First-principles data

Task: estimate the hybrid DFT (HSE06) result for Cd2HfTiO6 [R3] (+3% uniaxial strain along [0001], other dimensions held).
Answer: computed minimum direct band gap 4.503 eV, energy relative to the unstrained structure 6.375 meV atom⁻¹ and σ (uniaxial, tension positive) 5.796 GPa

Q: What does HSE06+D3 give for pentacene [P-1] (at 2 GPa)?
A: The computed minimum direct band gap is 0.956 eV.
Measurements on C22H14 (P-1) at ambient pressure find an optical gap of 1.78 eV (10 K, reflectance and transmission).

Task: estimate the hybrid DFT (HSE06) result for AgHg2InSe2S2 [P1].
Answer: computed minimum direct band gap 0.666 eV

Task: estimate the TASK result for SbNS2Cl6 [Immm].
Answer: computed minimum direct band gap 2.511 eV

Task: estimate the hybrid DFT (HSE06) result for B5AlN4P2 [R3] (biaxial ε∥ = +0.5%, (0001) plane).
Answer: computed minimum direct band gap 3.545 eV, directionally averaged hole effective mass (harmonic mean) 0.781 m₀, energy relative to the unstrained structure 0.876 meV atom⁻¹ and half-trace of the in-plane stress tensor (compression negative) 3.336 GPa

Q: What does AM05 give for ZnGaNO [Pca21]?
A: The computed minimum direct band gap is 1.344 eV.

Task: estimate the rMGGAC result for monoclinic benzene (C6H6) [P21/c] (at 4 GPa).
Answer: computed minimum direct band gap 4.631 eV

Q: What does PBEsol0 give for Ga3Al3Sb2PAs3 [Cm] (+1.5% strain applied along the [100] axis)?
A: The computed minimum direct band gap is 2.399 eV.

Task: estimate the evGW@r²SCAN result for Mo2VReTe8 [Imm2] (biaxial ε∥ = -1%, (010) plane).
Answer: computed minimum direct band gap 1.250 eV

Task: estimate the hybrid DFT (HSE06) result for Y3ScO6 [R3].
Answer: computed minimum direct band gap 6.256 eV

Task: estimate the DFT (r2SCAN) result for BaSr2CaS4 [Cmmm] (biaxial ε∥ = -3%, (001) plane).
Answer: computed minimum direct band gap 2.529 eV

Q: What does DFT-PBEsol give for a 2D form of Sn2HfS6?
A: The computed minimum direct band gap is 1.470 eV.

Task: estimate the HSE12s result for MgZnNa4Si2Se8 [Amm2] (at 1 GPa).
Answer: computed minimum direct band gap 2.306 eV

Q: What does DFT (LDA) give for Tl2RbAsF6 [Fm-3m]?
A: The computed minimum direct band gap is 2.607 eV.

Q: What does sX-LDA give for SrHOCl [P63mc] (biaxial ε∥ = +0.75%, (11-20) plane)?
A: The computed minimum direct band gap is 5.952 eV.

Q: What does DD-RSH-CAM give for Nb2O5 [P-1]?
A: The computed minimum direct band gap is 5.512 eV.
When Nb2O5 (orthorhombic, Pbam) is measured, the band gap is 3.5 eV.

Task: estimate the hybrid DFT (HSE06) result for NaAgBaFeV2O8 [P3m1] (biaxial ε∥ = +2%, (0001) plane) (remark: doubtful: a missing or small moment may come from starting with too little spin, or none).
Answer: computed minimum direct band gap 3.321 eV

Task: estimate the GW (G0W0 from r²SCAN) result for Ba3ZrTi2O9 [Amm2] (at 6 GPa).
Answer: computed minimum direct band gap 3.730 eV

Q: What does revTPSS give for Bi2S2Se [Immm]?
A: The computed minimum direct band gap is 1.022 eV.

Task: estimate the r²SCAN0 result for Cu2CdSnTe4 [I-42m] (-1.5% strain applied along the [100] axis).
Answer: computed minimum direct band gap 1.389 eV

Task: estimate the PBEsol+D3(BJ) result for CH4N2Se [P21212] (at 2 GPa).
Answer: computed minimum direct band gap 2.848 eV

Task: estimate the DFT (r2SCAN) result for AgAlGeS4 [I-4] (-1% uniaxial strain along [001]).
Answer: computed minimum direct band gap 2.797 eV

Q: What does DD-r²SCANH give for MgIn2Se2Te2 [C2] (biaxial ε∥ = -2.4%, (001) plane)?
A: The computed minimum direct band gap is 2.191 eV.

Q: What does HSEsol give for RhBiSe [P213] (at 3 GPa)?
A: The computed minimum direct band gap is 1.030 eV.